Q: What does r2SCAN give for BaSr2P2O8 [R-3m]?
A: The enthalpy of formation is -3.15 eV/atom.

Task: estimate the optB86b-vdW result for Nb3Te2 [I4/mmm].
Answer: computed band gap of the free-standing monolayer 0.00 eV

Task: estimate the r2SCAN result for Ag2PbP2O7 [P-1].
Answer: magnetic moment 0.00 Bohr magnetons per atom

Q: What does r2SCAN give for TaLaON2 [P1]?
A: The enthalpy of formation is -2.25 eV/atom.

As measured, Li3PO4 (Pnma) has an optical gap of 8.16 eV (single crystal, 293 K, optical absorption edge at K = 100 cm-1).
Task: estimate the DD-RSH-CAM result for beta-Li3PO4.
Answer: computed band gap energy Eg from DD-RSH-CAM 10.93 eV

Q: What does r2SCAN give for ZrHf2C2 [C2/m]?
A: The enthalpy of formation is -0.92 eV/atom.

Task: estimate the r2SCAN result for Ga3Fe5Si2 [Cmcm].
Answer: maximum local moment m_max 2.44 Bohr magnetons, saturation magnetization 0.00 T, magnitude of the spin polarisation of the Fermi-level density of states 0.00 % and E(lowest non-FM order) − E(FM) -24 meV per magnetic atom

Task: estimate the r²SCANh result for SnMg15Se8S8 [Fmm2].
Answer: computed band gap including spin-orbit coupling 2.27 eV, crystal density 2.86 g/cm^3 and energy relative to competing phases 64 meV per atom